r2SCAN run on lead magnesium molybdenum oxide (Pb₂MgMoO₆) (Pmn2₁) finished: formation energy per atom = -1.99 eV per atom
PBEsol run on intermetallic MgCuGa (P6₃/mmc), wavelength: 250, thickness: 10 finished: b* (yellowness/blueness) = -4, CIELAB chroma C*ab = 5, solar absorptance αs (flat surface) = 24 %, light transmittance τv of a layer of thickness 10 nm under daylight illumination = 15 %, hyperbolic window width ΔE = 0.00 eV, reflectance contrast between polarisations at 250 nm = 2 points
r2SCAN, from the optical spectrum run on palladium telluride (Pd₇Te₄) (P4̄3m) finished: Drude plasma frequency = 4.87 eV
HSE06 run on Mg₆SbPN₂ (P4/mmm) finished: calculated E_gap = 1.69 eV
r2SCAN run on TiVB₂P (P3m1) finished: calculated density = 4.84 g/cc, decomposition energy (negative if stable) = 46 meV/atom, E_coh = 6.02 eV per atom, DOS(EF) = 0.18 per eV per atom
r2SCAN run on BC2N (R3m) finished: average volume per atom = 5.8 Å³/atom
r2SCAN run on CdPdF4 (I4/mcm) finished: modulus of rigidity = 35 GPa, Young's modulus of elasticity = 93 GPa
r2SCAN run on CsCl-type FeRh finished: calculated E_gap = 0.00 eV
r2SCAN run on platinum boride (Pt₂B) (P6₃/mmc) finished: hyperbolic window width ΔE = 0.00 eV
r2SCAN run on cerium silicide (CeSi₂) (P6/mmm) finished: calculated density = 5.52 g/cc, DOS(EF) = 0.88 per eV per atom; vs observed: CeSi2 (tetragonal, I41/amd): density 5.45 g/cm³ (theoretical density)
r2SCAN+rVV10 run on Cs2Pd3Se4 (Fmmm) finished: average volume per atom = 28.2 Å³/atom
r2SCAN, of the electrons alone, at long wavelengths run on LiSrP (P63/mmc) finished: Δn = 0.239, refractive index n = 2.641
r2SCAN+rVV10 run on potassium lithium aluminum chloride (K₂LiAlCl₆) (Fm3̄m) finished: calculated density = 2.39 g/cc, decomposition energy (negative if stable) = 19 meV/atom, E_coh = 3.62 eV per atom
r2SCAN+rVV10 run on Hg₃ZrTe₂Br₆ (C2/c) finished: calculated Kane parameter Ep for the transition across the lowest direct bandgap = 0.15 eV
r2SCAN, from the Fermi surface run on potassium manganese telluride (KMnTe₂) (I4̄m2) finished: mean plasma frequency = 2.39 eV
r2SCAN, for the best-conducting or the mean polarisation run on Ta3Ru2Pt (Pmma) finished: energy of the lowest-lying plasmon mode for the most conducting or the mean polarization = 14.89 eV
HSE06+D3 run on InSeCl (R3m) finished: calculated minimum direct band gap = 2.56 eV, calculated density = 4.95 g/cc, decomposition energy (negative if stable) = 51 meV/atom; vs observed: InSeCl (CdCl2 type, R-3m): density 4.52 g/cm³ (experimental density, not X-ray)
r2SCAN run on K2CuAlF6 (Fm-3m) finished: formation energy per atom = -3.03 eV per atom
r2SCAN run on otavite (CdCO₃) (remark: without LO-TO splitting) finished: maximum zone-center phonon frequency (no LO-TO splitting) = 1404 cm-1; vs observed: highest zone-centre phonon 1393 cm⁻¹ (powder, Raman at ambient conditions)
linear response in PBEsol run on intermetallic HgPb₂ (I4/mmm) finished: EPC constant λ = 1.05
HSE06 run on In₅P₃S₂Br₂ (Imm2) finished: calculated E_gap = 1.85 eV
r2SCAN run on Ra2AuPb (Fm-3m) finished: calculated density = 9.06 g/cc, decomposition energy (negative if stable) = 99 meV/atom, E_coh = 2.88 eV per atom, DOS(EF) = 0.52 per eV per atom
the learned potential PET-MAD, at its own relaxed structure and not DFT's run on HfSbTe (Immm) finished: volume V after geometry optimisation with a machine-learned force field = 25.54 Å³/atom, ML-potential energy of formation for structures optimised with the same potential = -0.731 eV per atom, MLIP energy above competing phases (MLIP-relaxed structures) = 3 meV/atom
r2SCAN+D4 run on AsOBr (P21/c) finished: formation energy per atom = -0.93 eV per atom
HSE06 run on double perovskite Ba₂MgMoO₆ finished: calculated E_gap = 3.57 eV; vs observed: band gap 2.7 eV (powder, diffuse reflectance)
r2SCAN+rVV10 run on YAl₂AsSe₆ (P1) finished: decomposition energy (negative if stable) = 40 meV/atom
HSE06 run on magnesium tin oxide (Mg₂SnO₄) (Cmmm) finished: net magnetization = 0.00 μB/atom
HSE06 run on Rb₄ZnSbCl₃ (Pmn2₁) finished: calculated E_gap = 1.16 eV
PBEsol run on intermetallic MoZn₉ (R3̄m) finished: full-QHA αV/3 at 300 K (PBEsol) = 19.8 10⁻⁶/K, magnitude ratio of negative to positive mode contributions to the CTE at 300 K (PBEsol) = 0.0 %
r2SCAN run on CuBe₂BS₄ (P4̄2₁m) finished: average volume per atom = 14.2 Å³/atom
r2SCAN+D4 run on AlPS₄ (P222) finished: formation energy per atom = -0.67 eV per atom
r2SCAN run on arsenopyrite FeAsS, temperature: 300, grain: 50 finished: fraction of bulk lattice thermal conductivity retained at a grain size of 50 nm at 300 K (r2SCAN) = 37 %